Calculated properties

- BiZn2VO6 (Pnma): HSE06 calculated least direct gap 4.26 eV, calculated band gap with spin-orbit coupling 3.89 eV; vs experimental value: BiZn2VO6 (phase not stated): band gap 2.4 eV; BiZn2VO6 (P-1): band gap 2.4 eV (powder, diffuse reflectance)
- monoclinic ZnAl2Se2S2 (C2): HSE06 calculated least direct gap 3.61 eV, calculated band gap with spin-orbit coupling 3.54 eV
- orthorhombic ScOBr (Pmmn): HSE06 calculated least direct gap 4.89 eV
- x-Ca2SiO4 (P2_1/c): HSE06 calculated least direct gap 6.13 eV